Simulation summary

Calculations on InPS4 in #82 with hybrid DFT (HSE06) yield a calculated VBM–CBM gap of 3.3 eV. Experimentally, InPS4 (I-4) has a band gap of 3.44 eV. Calculations on CeCl2F6 in I-42m with hybrid DFT (HSE06) yield a calculated VBM–CBM gap of 1.8 eV. Calculations on Ag2FeGaTe4 in #115 with hybrid DFT (HSE06) yield a calculated VBM–CBM gap of 0.8 eV. Calculations on RaBa3Ta2O9 in #165 with hybrid DFT (HSE06) yield a calculated VBM–CBM gap of 5.0 eV. With hybrid DFT (HSE06), we obtain for β-barium hexafluorozirconate a calculated VBM–CBM gap of 8.7 eV. Calculations on Tl2SnS3 in #12 with HSE06 with spin-orbit coupling yield a calculated VBM–CBM gap of 1.2 eV. Experimentally, it has a band gap of 1.44 eV (monoclinic). Calculations on Rb2S2 (rubidium disulfide) in #71 with DD-r2SCANH with spin-orbit coupling yield a calculated VBM–CBM gap of 4.3 eV. Calculations on ThTeSeI2 in C2/m with hybrid DFT (HSE06) yield a calculated VBM–CBM gap of 2.0 eV. Calculations on PbF2 (lead fluoride) in #189 with hybrid DFT (HSE06) yield a calculated VBM–CBM gap of 4.4 eV. Experimentally, PbF2 (Fm-3m) has a band gap of 5.84 eV (298 K, reflectance). Calculations on CeHfO4 in #4 with DFT (r2SCAN) yield a calculated VBM–CBM gap of 2.1 eV. With HSE06+D3, we obtain for Sr3Pb5TeBr14 in Imm2 a calculated VBM–CBM gap of 2.7 eV. Calculations on CuHfTaS5 in #36 with r2SCAN+rVV10 yield a calculated VBM–CBM gap of 0.1 eV.